monoclinic Na$_{3}$Nd$_{2}$TbSe$_{6}$ (C2/m) by HSE06 (remark: 4f levels left out) => computed least direct gap 2.95 eV
hexagonal ZrSe$_{2}$ (P6$_{3}$/mmc) by HSE06 => computed least direct gap 1.41 eV, computed band gap with spin-orbit coupling 0.47 eV [experimental value: ZrSe2 (1T, P-3m1): band gap 1.2 eV; ZrSe2 (P-3m1): smallest direct gap 1.61 eV]
rhombohedral LuBiTe$_{3}$ (R3m) by HSE06 => computed least direct gap 1.42 eV, computed band gap with spin-orbit coupling 0.08 eV, computed least direct gap with spin-orbit coupling 0.08 eV
monoclinic Tl$_{3}$PmEr$_{2}$Se$_{6}$ (C2/m) by HSE06 (remark: 4f levels left out) => computed least direct gap 2.10 eV, computed band gap with spin-orbit coupling 1.65 eV, computed least direct gap with spin-orbit coupling 1.92 eV
monoclinic WCl$_{5}$ (C2/m) by HSE06 => computed least direct gap 1.41 eV
triclinic (H$_{3}$O)BF$_{4}$ (P$\bar{1}$) by HSE06 => computed least direct gap 10.46 eV, computed band gap with spin-orbit coupling 10.40 eV
triclinic GdPSe$_{2}$S$_{2}$ (P$\bar{1}$) by HSE06 => computed least direct gap 2.73 eV
Na2CaMgSb2 (Pmc21) by HSE06 => computed least direct gap 1.49 eV, computed band gap with spin-orbit coupling 1.32 eV, computed least direct gap with spin-orbit coupling 1.35 eV
monoclinic CrUSe$_{4}$ (P2/m) by HSE06 => computed least direct gap 1.47 eV
Ru2As3P (Pm) by r2SCAN => computed least direct gap 0.97 eV
rhombohedral Cs$_{2}$KAl$_{3}$F$_{12}$ (R$\bar{3}$m) by HSE06 => computed least direct gap 9.42 eV, computed band gap with spin-orbit coupling 9.40 eV
K2AgUSe4 (P2/m) by HSE06 => computed least direct gap 0.68 eV
Y(OH)Se (P21/m) by r2SCAN => computed least direct gap 3.18 eV
monoclinic Mg$_{2}$InAlF$_{8}$ (C2/m) by HSE06 => computed least direct gap 4.85 eV, computed band gap with spin-orbit coupling 4.62 eV
Co2Mn3Cr3O16 (Cm) by HSE06 => computed least direct gap 0.46 eV
tetragonal Sr$_{2}$YCu$_{2}$CrO$_{8}$ (P4/mmm) by HSE06 => computed least direct gap 0.43 eV
RhCs2Cl4F2 (C2/m, monoclinic) by r2SCAN+rVV10 => computed least direct gap 0.36 eV
orthorhombic RbMgInF$_{6}$ (Imma) by HSE06 => computed least direct gap 7.01 eV, computed band gap with spin-orbit coupling 6.90 eV
triclinic C$_{7}$H$_{11}$NO$_{8}$Sr (P$\bar{1}$) by HSE06 => computed least direct gap 4.90 eV, computed band gap with spin-orbit coupling 4.85 eV
trigonal CsBiCdBr$_{6}$ (P312) by HSE06 => computed least direct gap 4.42 eV, computed band gap with spin-orbit coupling 3.24 eV, computed least direct gap with spin-orbit coupling 3.26 eV
BaSe (R3m) by HSE06 => computed least direct gap 3.22 eV, computed band gap with spin-orbit coupling 2.81 eV [experimental value: BaSe (Fm-3m): band gap 3.7 eV; BaSe (NaCl structure, Fm-3m): smallest direct gap 3.66 eV (2 K, at X)]
tetragonal Ca$_{4}$ZnCoSi$_{4}$O$_{14}$ (P$\bar{4}$) by HSE06 => computed least direct gap 4.54 eV
triclinic SnAsI$_{5}$ (P$\bar{1}$) by r2SCAN+rVV10 => computed least direct gap 1.29 eV, computed band gap with spin-orbit coupling 1.06 eV
tetragonal La$_{3}$GdO$_{4}$Br$_{4}$ (P4mm) by HSE06 => computed least direct gap 5.36 eV
tetragonal Ti$_{3}$Pd$_{4}$As$_{4}$ (I$\bar{4}$2m) by HSE06 => computed least direct gap 1.29 eV, computed band gap with spin-orbit coupling 1.10 eV
triclinic C$_{24}$H$_{24}$N$_{2}$O$_{2}$ (P$\bar{1}$) by HSE06 => computed least direct gap 1.95 eV, computed band gap with spin-orbit coupling 1.62 eV
phenakite-type LiGaSiO$_{4}$ by HSE06 => computed least direct gap 6.15 eV, computed band gap with spin-orbit coupling 6.14 eV
tetragonal K$_{2}$FeP$_{2}$O$_{7}$ (P$\bar{4}$2$_{1}$m) by HSE06 => computed least direct gap 4.26 eV
tetragonal Tl$_{3}$ZnBr$_{5}$ (I4/mcm) by r2SCAN+rVV10 => computed least direct gap 3.23 eV, computed band gap with spin-orbit coupling 2.90 eV
tetragonal ErBi$_{2}$O$_{4}$Cl (P4/mmm) by HSE06 (remark: 4f levels left out) => computed least direct gap 2.79 eV, computed band gap with spin-orbit coupling 2.29 eV, computed least direct gap with spin-orbit coupling 2.64 eV
triclinic CsPb$_{2}$NpCl$_{8}$ (P$\bar{1}$) by r2SCAN+rVV10 => computed least direct gap 1.65 eV, computed band gap with spin-orbit coupling 0.94 eV
monoclinic CaAg$_{2}$AlF$_{8}$ (P2/m) by r2SCAN => computed least direct gap 0.53 eV